First-principles data

When monoclinic ordered PbSe0.8Te0.2 in C2/m, #12 is calculated with PBEsol, the lattice constant a is 14.46 Å, the lattice constant b is 4.364 Å, the lattice constant c is 10.69 Å, the density is 8.367 g/cm³, the mean distance to the nearest neighbour is 3.055 Å and the β of the conventional cell is 119.5 °.
When Ru (P63/mmc) is measured, the volume is 13.55 Å³/atom (diffraction). When Ru in Fm-3m is calculated with PBE, the volume is 14 Å³/atom.
We ran PBEsol on hexagonal ScRuGe(10-10) surface in P-62m, #189 (t_film = 5.9 Å) and found that its density of states within about 0.2 eV of the Fermi level is 0.838 states/eV per atom.
We ran LDA on rhombohedral BiSbSe3 in R3m, #160 and found that its volume is 26 Å³/atom.
We ran PBE on a Ti dopant on an Y site (TiY) in trigonal LaYO3 in P3m1, #156 (-1.2% equibiaxial strain parallel to (0001), Ti doping level 25%) and found that its net spin moment of the cell is 0.999 μB and its largest spin moment on one atom is 0.372 μB.
We ran PBE on WCrP2 in P3m1 and found that its density is 9.139 g/cm³, its mean distance to the nearest neighbour is 2.377 Å, its lattice constant a is 3.181 Å, its lattice constant c is 12.35 Å and its mean distance from P to its 6 nearest neighbours is 2.400 Å.
We ran PBE on the (110) surface of AgGaTe2 in I-42d (6.7 Å film) and found that its electron affinity is 4.1 eV.
We ran PBE on tetragonal KLaSn2O6 in P4/mmm, #123 and found that its lattice constant a is 4.098 Å, its lattice constant c is 8.266 Å, its density is 6.118 g/cm³, its mean distance to the nearest neighbour is 2.211 Å and its mean distance from K to its 12 nearest neighbours is 3.044 Å.
We ran PBEsol on monoclinic ordered SnMo0.5W0.5O5 in Pm, #6 and found that its hole mass (harmonic mean over directions) is 4.376 m_e, its shear modulus (Hill average) is 11.48 GPa, its Young's modulus (Hill average) is 29.08 GPa, its highest zone-centre vibration of the computed cell is 1010 cm⁻¹, its Poisson's ratio (Hill average) is 0.267 and its longitudinal speed of sound in a polycrystal is 2.688 km/s.
We ran PBEsol+D3(BJ) on a two-dimensional (2D) nanosheet of ordered AsSbSe0.5TeS1.5 (remark: doubtful) and found that its electron affinity is 5.0 eV.
When Te substituting for I in CsCl-type RbI in Pm-3m (1 in 16) is calculated with PBEsol (remark: doubtful: it includes the strain energy of another functional's geometry), the substitution energy is 2.9 eV.
We ran PBE on monoclinic YInGa3Al3N8 in Pm, #6 (remark: doubtful) and found that its hole mass (harmonic mean over directions) is 1.109 m_e.